Computed values

When a Pb dopant on a Hg site (PbHg) (site 2 of 2) in edgarbaileyite (Hg₆Si₂O₇) (1-in-12 replacement) is calculated with DFT (PBEsol), the length of lattice vector c is 5.947 Å.
We ran DFT (PBEsol) on HfWFe₂ (P4/mmm) and found that its cell parameter a is 3.002 Å, its length of lattice vector c is 6.227 Å, its crystallographic density D_x is 14.03 g/cc, its average nearest-neighbour interatomic distance is 2.595 Å and its minimum nearest-neighbour distance is 2.555 Å.
When a nanosheet of MnFeCl₄ (C2/m) (2L) is calculated with rev-vdW-DF2, the average nearest-neighbour interatomic distance is 2.479 Å, the out-of-plane distance between the outermost atoms is 8.660 Å and the avg. interlayer spacing is 5.856 Å.
When GdAlO₃ (C2/m) is calculated with DFT (PBEsol), the atomic volume is 12.9 Å^3/atom. Measurements on GdAlO3 (Pnma) find a volume of 10.38 Å³/atom (295 K, diffraction).
When a Bi dopant on a Zr site (BiZr) (site 2 of 2) in Zr₃SiO₈ (Cmmm) (1-in-6 replacement) is calculated with r2SCAN meta-GGA, the cell parameter a is 6.642 Å, the b is 6.682 Å, the length of lattice vector c is 6.349 Å, the average nearest-neighbor distance at the 6-coordinate dopant site is 2.229 Å and the ΔV_atom/V_atom is 2.166 %.
When TaVSb2O10 (Cm) is calculated with DFT (PBEsol), the formation energy per atom is -1.93 eV/atom.
We ran DFT (PBEsol) on NaLiS2 (C2/m) and found that its atomic volume is 18.3 Å^3/atom.
We ran DFT (PBE) on the (10-10) surface of NiAs-type NiBi (P63/mmc) (3.6 Å film) (remark: doubtful: it includes the strain energy of another functional's geometry) and found that its γ_surf is 0.56 J/m^2.